chalcopyrite cadmium tin arsenide(110) surface, 6.5 Å thick film / HSE06+D3(BJ) / calculated smallest direct gap 1.133 eV [experiment: bulk CdSnAs2 (chalcopyrite, I-42d): band gap 0.26 eV (298 K)]
cerussite (PbCO3) (Pnma) / PBE / calculated smallest direct gap 3.356 eV [experiment: band gap 4.4 eV]
zirconium silicate (ZrSiO4), (001) thin film, about 13 Å thick, with selenium in place of the outermost oxygen / HSE06@PBE / calculated smallest direct gap 1.816 eV
ordered Sc0.5Ga0.5N(11-20) surface (P3m1, No. 156), 8.5 Å thick film / LDA / calculated smallest direct gap 1.740 eV
CdHfCl6 (R3, No. 146), ultrathin sheet, 3-layer stack / HSE06 / calculated smallest direct gap 5.094 eV
Li2GaAlO4(010) surface (C2/m, No. 12), 4.3 Å thick film / HSE06@PBE / calculated smallest direct gap 3.568 eV
yttrium oxide (Y2O3) (Pccn, No. 56) / PBE0@PBE / calculated smallest direct gap 5.511 eV [experiment: Y2O3 (Ia-3): band gap 5.5 eV]
GaBi, (110) film, about 9 Å thick, with As for the outermost Bi / HSEsol / calculated smallest direct gap 0.463 eV
alpha-zinc chloride / GLLB-SC / calculated smallest direct gap 6.921 eV
α-cristobalite SiO2 (P41212), (100) surface, 5.1 Å film / HSE06 / calculated smallest direct gap 7.469 eV [experiment: bulk SiO2 (P42/mnm): optical gap 8.75 eV (single crystal, 290 K, optical absorption threshold)]
Mo2SeTe3 (P21/m) / rev-vdW-DF2 / calculated smallest direct gap 0.885 eV
MgInAlO4 (R3m, No. 160) / PBE0 / calculated smallest direct gap 4.976 eV
germanium carbide (GeC) (P6_3/mmc, No. 194), ultrathin sheet, 5-layer stack / rSCAN / calculated smallest direct gap 0.784 eV
YIn2GaN4 (Cm, No. 8) / HSE06@PBE / calculated smallest direct gap 1.493 eV
ordered Mg0.5Zn0.5F2 (P-42_1m, No. 113) / PBE / calculated smallest direct gap 5.041 eV
2H-WS2 (P63/mmc) / PW91 / calculated smallest direct gap 1.797 eV [experiment: smallest direct gap 1.97 eV (roughly, as the A exciton's energy, at an unstated temperature, by spectroscopic ellipsometry, on exfoliated multilayer flakes)]
ordered GeAs0.5P0.5 (Cm, No. 8), ultrathin sheet, layer count 1 / PBE0@PBE / calculated smallest direct gap 2.932 eV
BiSbSeTe2 (R3m, No. 160), ultrathin sheet, 2-layer stack / LDA / calculated smallest direct gap 0.465 eV
Cd2PCl, (11-20) thin film, around 9 Å in thickness, indices relative to the ordered structure's axes, outermost P exchanged for Sb / PBEsol / calculated smallest direct gap 0.738 eV
SrS, (001) film, about 12 Å thick, with Mg for the outermost Sr / revPBE / calculated smallest direct gap 2.006 eV
CdHgSSe(11-20) surface (R3m, No. 160), 8.4 Å thick film / LDA / calculated smallest direct gap 0.943 eV
InGaAlP3(010) surface (Cm, No. 8), 7.9 Å thick film / HSE06@PBE / calculated smallest direct gap 2.329 eV
SiGe5C6(10-10) surface (P31m, No. 157), 14.3 Å thick film / HSE06 / calculated smallest direct gap 1.218 eV
MgPbSSe(11-20) surface (R3m, No. 160), 4.0 Å thick film / HSE06@PBE / calculated smallest direct gap 3.459 eV